First-principles data

## ZrWO5 (Pmn21)
DFT-LDA results
average electron effective mass: 0.60 mₑ

## Fe3CoAu2 (P3m1)
GGA-PBEsol results
ΔE$_f$: 0.24 eV atom⁻¹

## LiBeAs (P4/nmm), +2% uniaxial strain along [100]
WC results
hole effective mass (harmonic mean over directions): 0.285 mₑ
strain energy: 2.553 meV atom⁻¹
uniaxial tensile stress (negative in compression): 2.649 GPa

## scandium(III) oxide (R-3c)
r²SCAN results
Voigt–Reuss–Hill shear modulus: 89.37 GPa
E$_{Hill}$: 231.7 GPa
elastic tensor component C$_{11}$: 333.9 GPa
elastic tensor component C$_{12}$: 159.7 GPa
elastic tensor component C$_{13}$: 118.9 GPa
experiment: Sc2O3 (Ia-3): shear modulus = 90.5 GPa (on a polycrystal); Sc2O3 (cubic, Ia-3): Young's modulus = 200 GPa

## Pb$_2$ZnN$_2$ (I4/mmm)
DFT-LDA results
volume per atom: 17.3 A^3/atom

## Co$_2$PAs (Pmc2$_1$)
GGA-PBEsol results
a: 3.336 Å
unit cell dimension b: 5.645 Å
c-axis length: 5.132 Å
density: 7.690 g/cm^3
mean nearest-neighbor separation: 2.227 Å
min. As–1NN distance: 2.284 Å

## trigonal AgCl6InTl2 (P-3m1)
GGA-PBE results
computed bandgap energy: 2.78 eV

## In4Ga2Se5S, sheet, -0.75% biaxial strain in its plane
GGA-PBEsol results
remark: doubtful
conduction band minimum below the vacuum level: 4.19 eV

## ScInGa$_2$O$_6$ (P3m1), +1% biaxial strain in the (0001) plane, other dimensions held
GGA-PBEsol results
average electron effective mass: 0.23 mₑ

## Cd2Si2As3I3 (Cm)
r²SCAN+rVV10 results
remark: doubtful
DOS within ~0.2 eV of E$_F$: 0.161 states/eV per atom

## Ti3Ni4 (R-3), +1.12% shear strain between [11-20] and [1-100]
DFT-LDA results
DOS within ~0.4 eV of E$_F$: 0.902 states/eV per atom

## BaPbSn$_2$O$_6$ (P4/mmm)
MACE-MPA-0 (machine-learned potential) results
bulk modulus B$_0$: 137 GPa

## Ge$_2$SSe (R-3m), at 0.5 GPa
GGA-PBEsol results
volume per atom: 20.1 A^3/atom

## Ni$_5$Cu$_3$In$_4$ (P3m1), -2% uniaxial strain along [0001]
GGA-PBEsol results
volume per atom: 13.6 A^3/atom

## AuCuCoSn (P3m1)
PET-OMat-S (machine-learned potential) results
remark: without LO-TO splitting
ω$_{max}$(Γ): 242 cm^-1

## BaCr4Bi12 (Immm)
GGA-PBE results
largest on-site spin moment: 3.150 μB

## Au$_6$GaSb (Pmm2)
r²SCAN results
computed bandgap energy: 0.00 eV

## GaScN$_2$ (P3m1), on the lattice of GaAlN2
SCAN results
computed lowest direct band-gap energy E$_{dir}$: 3.571 eV

## Sr2CuO3 (Immm), -1.5% uniaxial strain along [010]
revTPSS results
DOS within ~0.2 eV of E$_F$: 0.121 states/eV per atom

## TaNb$_3$O$_8$ (Pmmm), -1% biaxial strain in the (010) plane
GGA-PBE results
DOS within ~0.4 eV of E$_F$: 0.444 states/eV per atom
strain energy: 4.558 meV atom⁻¹
average of the two in-plane principal stresses (tension taken as positive): -5.938 GPa

## BaSrRu$_2$O$_6$ (Imm2), +2% biaxial strain in the (001) plane, other dimensions held
DFT-LDA results
computed bandgap energy: 0.00 eV

## Ni$_6$GeSi (P4/mmm)
r²SCAN results
remark: doubtful
DOS within ~0.2 eV of E$_F$: 0.494 states/eV per atom

## monoclinic InGaAl2P4 (Cm, #8)
GFN1-xTB (tight binding) results
volume per atom: 22.7 A^3/atom

## Fe$_3$CoNi$_2$ (C2/m), +3% biaxial strain in the (001) plane, other dimensions held
EAM (force field) results
strain energy: 18.58 meV atom⁻¹
average of the two in-plane principal stresses (tension taken as positive): 8.163 GPa

## La$_4$O$_4$SSe (P2/m), +3.6% biaxial strain in the (001) plane
SevenNet-0 (machine-learned potential) results
volume per atom: 21.2 A^3/atom

## SrWO$_3$ (Pm-3m), on the lattice of BaWO3
MS2 results
DOS within ~0.2 eV of E$_F$: 0.352 states/eV per atom

## PdNiGe$_4$ (R-3m)
r²SCAN results
volume per atom: 16.7 A^3/atom

## Li$_2$NbTaO$_6$ (R3)
GGA-PBE results
volume per atom: 11.5 A^3/atom

## DyMn$_2$CoSi$_2$ (Cmmm)
GGA-PBE results
a: 5.344 Å
unit cell dimension b: 8.889 Å
c-axis length: 3.675 Å

## InAlPAs (R3m), on the lattice of InGaPAs
r²SCAN results
computed lowest direct band-gap energy E$_{dir}$: 1.321 eV

## SeMoO$_6$ (P4/mmm)
PET-MAD-S 1.6 (machine-learned potential) results
Voigt–Reuss–Hill shear modulus: 129.8 GPa
E$_{Hill}$: 308.8 GPa
elastic tensor component C$_{11}$: 497.9 GPa
elastic tensor component C$_{12}$: 14.92 GPa
elastic tensor component C$_{13}$: -2.00 GPa
elastic tensor component C$_{33}$: 476.4 GPa

## NbVN$_2$ (Pmm2), -1% uniaxial strain along [100]
GGA-PBEsol results
volume per atom: 9.5 A^3/atom